formula & symmetry & theory & result & experimental value \\
\hline
AgCuPuO$_5$ (silver copper plutonium oxide) & C2/c, No. 15 & r2SCAN+U & Pu–O nearest-neighbor distance 1.87 Å; Cu–O nearest-neighbor distance 1.91 Å; Ag–O nearest-neighbor distance 2.19 Å & - \\
FeIn2Te4 & I-42m & r2SCAN+rVV10 & EFG tensor eigenvalue V$_{zz}$ for Te -28.9 ×10²¹ V/m²; EFG asymmetry (Te) 0.49 & - \\
intermetallic SrY$_2$Ga$_6$ & P6/mmm, No. 191 & r²SCAN & mean net atomic charge of Sr from Bader analysis 1.34 e; mean net atomic charge of Y from Bader analysis 1.67 e; mean net atomic charge of Ga from Bader analysis -0.78 e & - \\
intermetallic Sc$_6$Rh$_5$Ga & Immm, No. 71 & r²SCAN & Im ε$_{inter}$ at ħω = 3 eV 8.1; Im ε$_{inter}$ at ħω = 5 eV 12 & - \\
SrIrF$_6$ (strontium iridium fluoride) & C2/m, No. 12 & r²SCAN & Curie temp. 1.7 K; magnetic transition temperature from mean-field theory (MFT) 2.4 K; paramagnetic Curie–Weiss temperature 2.4 K; spin-wave bandwidth 2.8 meV; magnon stiffness 4.2 meV Å²; exchange stiffness constant A$_{ex}$ 0.02 pJ/m & - \\
VNi$_3$Se$_2$S$_2$ & Cmm2, No. 35 & r²SCAN & C11 73.8 GPa; C12 41.8 GPa; C13 21.3 GPa; C22 88.5 GPa; C23 26.0 GPa; C33 96.0 GPa & - \\
intermetallic Sc$_5$TaRu$_6$ & Cmmm, No. 65 & r²SCAN & ΔH$_f$ -0.63 eV per atom & - \\
intermetallic NiPt & Cm, No. 8 & r²SCAN & DOS(E$_F$) 0.75 per eV per atom & - \\
intermetallic Y$_2$Cu$_5$Al$_5$ & Pmmm, No. 47 & r²SCAN & C11 233 GPa; C12 56.3 GPa; C13 68.4 GPa; C22 204 GPa; C23 62.7 GPa; C33 194 GPa & - \\
K₃Pb₂CeSe₆ & C2/m & r2SCAN+rVV10 & atomic volume 30.4 A^3/atom & - \\
NaYb$_2$TaO$_6$ (sodium ytterbium tantalum oxide) & Pmn2$_1$, No. 31 & r²SCAN & occupation n_5d per Yb atom 1.2; centre of gravity of the occupied Yb 5d states with respect to the top of the valence band -3.10 eV; occupation n_4f per Yb atom 13; centre of gravity of the occupied Yb 4f states with respect to the top of the valence band -1.40 eV; occupation n_5d per Ta atom 2.3; centre of gravity of the occupied Ta 5d states with respect to the top of the valence band -3.98 eV & - \\
TmPdGa & Pnma & r²SCAN & occupation n_4p per Ga atom 2.4; DOS-weighted average of E − E$_F$ over occupied Ga 4p states -2.61 eV & - \\
CsNaMnS3 & Cmcm & r2SCAN+rVV10 & μ$_{0M}$ 0.23 T; DOS spin polarization at E$_F$ 100 % & - \\
Sr$_2$PdBr (strontium palladium bromide) & P2$_1$/m, No. 11 & r2SCAN+rVV10 & occupation n_4d per Pd atom 9.7; DOS-weighted average of E − E$_F$ over occupied Pd 4d states -2.99 eV; occupation n_4p per Br atom 5.8; DOS-weighted average of E − E$_F$ over occupied Br 4p states -6.06 eV & - \\
Cu2TaGe & P4/mmm & r²SCAN & C11 279 GPa; C12 156 GPa; C13 124 GPa; C33 240 GPa; C44 87.5 GPa; C66 121 GPa & - \\
intermetallic MnPdPtGa & I$\bar{4}$m2, No. 119 & r²SCAN & mean Bader basin volume V$_{Bader}$ of Mn 10.3 Å3; mean Bader basin volume V$_{Bader}$ of Pd 16.6 Å3; mean Bader basin volume V$_{Bader}$ of Pt 20.1 Å3; mean Bader basin volume V$_{Bader}$ of Ga 11.8 Å3 & - \\
Sc$_4$Np$_4$O$_{11}$ (scandium neptunium oxide) & Pm, No. 6 & r2SCAN+U & calculated band-gap energy 0.73 eV & - \\
CaMnGe (calcium manganese germanide) & P4/nmm, No. 129 & r²SCAN & mean Bader basin volume V$_{Bader}$ of Ca 15.0 Å3; mean Bader basin volume V$_{Bader}$ of Mn 15.3 Å3; mean Bader basin volume V$_{Bader}$ of Ge 33.7 Å3 & - \\
intermetallic Yb$_5$Au$_3$ & I4/mcm, No. 140 & r²SCAN & atomic volume 25.9 A^3/atom & volume = 27.06 Å³/atom (diffraction) \\
La$_8$GeSe$_4$S$_3$ & R$\bar{3}$m, No. 166 & r2SCAN+rVV10 & mean Bader basin volume V$_{Bader}$ of La 23.2 Å3; mean Bader basin volume V$_{Bader}$ of Ge 34.3 Å3; mean Bader basin volume V$_{Bader}$ of Se 33.1 Å3; mean Bader basin volume V$_{Bader}$ of S 28.7 Å3 & - \\
WAgAsO$_6$ & P$\bar{3}$1c, No. 163 & r²SCAN & rate of change of the band gap with pressure -81.3 meV/GPa; calculated derivative of the band gap with respect to ln V 5.11 eV; calculated derivative of the smallest direct gap with respect to ln V 4.55 eV; bulk modulus 62.8 GPa & - \\
barium manganate(V) & R$\bar{3}$m, No. 166 & r2SCAN+U shifted to the HSE06 gap & ordinary-ray index of refraction at a wavelength of 589 nm 2.06; refractive index along the c axis at 589 nm 2.09 & - \\
intermetallic HfNb$_2$Ga$_4$ & I4/mmm, No. 139 & r²SCAN & σ$_{abs}$/V for a small spherical nanoparticle in water at λ = 400–700 nm 12 μm²/μm³; σ$_{abs}$/V for a small spherical nanoparticle in water at λ = 700–1350 nm 4.7 μm²/μm³ & - \\
MgTi$_3$V$_5$O$_{16}$ (magnesium titanium vanadium oxide) & P1, No. 1 & HSE06 & max. abs. magnetic moment per V atom (within atomic spheres) 1.45 μB & - \\